DFT results

In experiments on NaNO3 (R-3c), the volume is 12.48 Å³/atom (293 K, diffraction). Within r²SCAN, nitratine (NaNO₃) [R-3c, No. 167] is found to have an atomic volume of 12.2 Å^3/atom.
K₄CrP₂Br₂ [P2/m, No. 10] was studied in r2SCAN+rVV10, where its atomic volume equals 32.5 Å^3/atom.